DFT results

tetragonal strontium zincate (space group No. 122) by r²SCAN+SOC -> band gap Eg including spin-orbit coupling (r2SCAN) 2.52 eV; vs observed: SrZnO2 (Pnma): band gap 3.95 eV (nanostructure, optical absorption edge)
ScOF (space group Pbca) by r²SCAN+SOC -> band gap Eg including spin-orbit coupling (r2SCAN) 5.16 eV
orthorhombic KTlCu2Br4 (space group No. 23) by r²SCAN+SOC -> band gap Eg including spin-orbit coupling (r2SCAN) 2.21 eV
trigonal CsHgScCl6 (space group No. 149) by r²SCAN+SOC -> band gap Eg including spin-orbit coupling (r2SCAN) 3.13 eV
NaSr2AcO4 (space group P2/m) by r²SCAN+SOC -> band gap Eg including spin-orbit coupling (r2SCAN) 3.03 eV
orthorhombic Cu2ZnSiTe2S2 (space group No. 42) by r²SCAN+SOC -> band gap Eg including spin-orbit coupling (r2SCAN) 0.42 eV
tetragonal Tl2PtBrCl5 (space group No. 107) by r²SCAN+SOC -> band gap Eg including spin-orbit coupling (r2SCAN) 1.45 eV
rhombohedral Li3RhO3 (space group No. 148) by r²SCAN+SOC -> band gap Eg including spin-orbit coupling (r2SCAN) 2.03 eV
orthorhombic ordered K0.5Na2.5P (space group No. 71) by r²SCAN+SOC -> band gap Eg including spin-orbit coupling (r2SCAN) 0.32 eV
orthorhombic Ca2HgAs2 (space group No. 36) by r²SCAN+SOC -> band gap Eg including spin-orbit coupling (r2SCAN) 0.64 eV
orthorhombic LaGe3N5 (space group No. 19) by r²SCAN+SOC -> band gap Eg including spin-orbit coupling (r2SCAN) 3.10 eV
tetragonal AgIn2AsS2 (space group No. 119) by r²SCAN+SOC -> band gap Eg including spin-orbit coupling (r2SCAN) 0.26 eV